DFT results

tetragonal molybdenum rhenium silicide MoReSi4 [No. 123] by r2SCAN meta-GGA -> formation energy -0.3 eV per atom
tetragonal SiC [No. 136] by DFT (PBE) -> magnetic moment 0.0 μB per atom
cubic nickel gallium carbide Ni3GaC [No. 221] by r2SCAN meta-GGA -> magnetic moment 0.0 μB per atom
Tl2Te3 [C2/c] by DD-r²SCANH with spin-orbit coupling -> theoretical band gap 0.7 eV; vs expt.: band gap = 0.68 eV
monoclinic intermetallic LaPtAl [No. 11], temperature: 1200 by PET-MAD -> mean linear thermal expansion from 300 K to 1200 K in dynamics under a universal potential 14.1 10⁻⁶/K, largest less least expansion among the cell's axes, from 300 K to 1200 K, in dynamics under a universal potential 37.3 10⁻⁶/K
trigonal manganese fluoride Mn5F6 [No. 162] by r²SCAN+U -> volume 23 Å³ per atom
CoBe4Si [F-43m] by DFT (PBEsol) -> logarithmic mean energy of the phonons that couple 32.0 meV, London penetration depth without defects 51 nm, coherence length without defects 703 nm, product of λ and the phonons' mean square energy 772 meV²
orthorhombic Cr3SiN [No. 63] by r2SCAN meta-GGA -> theoretical band gap 0.0 eV